DFT results

r2SCAN+rVV10 run on zinc antimony nitride in Imm2 finished: calculated band gap Eg = 0.06 eV; vs measured: Zn2SbN3 (alloy, P63mc): band gap = 1.55 eV (film, 4.25 K, near-band-edge photoluminescence)
hybrid DFT (HSE06) run on BaCa2H6 in P-62m finished: calculated band gap Eg = 3.89 eV
r2SCANh run on In13Ga14Sn2P27 in P1, ISPIN = 1 finished: calculated band gap Eg = 0.73 eV
hybrid DFT (HSE06) run on KCd2AlO4 in I-42m finished: calculated band gap Eg = 2.73 eV
r2SCANh run on Ag2In2TeSe3 in C2 finished: calculated band gap Eg = 0.98 eV
DFT (r2SCAN) run on HgAl2SiO6 in C2 finished: calculated band gap Eg = 2.45 eV
hybrid DFT (HSE06) run on thallium magnesium fluoride in P63/mmc finished: calculated band gap Eg = 5.81 eV
HSEsol run on Ag16Mg7PdSi8Se32 in P-42m finished: calculated band gap Eg = 0.72 eV
hybrid DFT (HSE06) run on Al3H4F5 in C2/c finished: calculated band gap Eg = 5.99 eV
hybrid DFT (HSE06) run on SrPtO3 in Pnma finished: calculated band gap Eg = 2.94 eV
hybrid DFT (HSE06) run on TiSi5O12 in C2 finished: calculated band gap Eg = 6.39 eV
hybrid DFT (HSE06) run on Cr2Ta2O11 in R-3m finished: calculated band gap Eg = 3.18 eV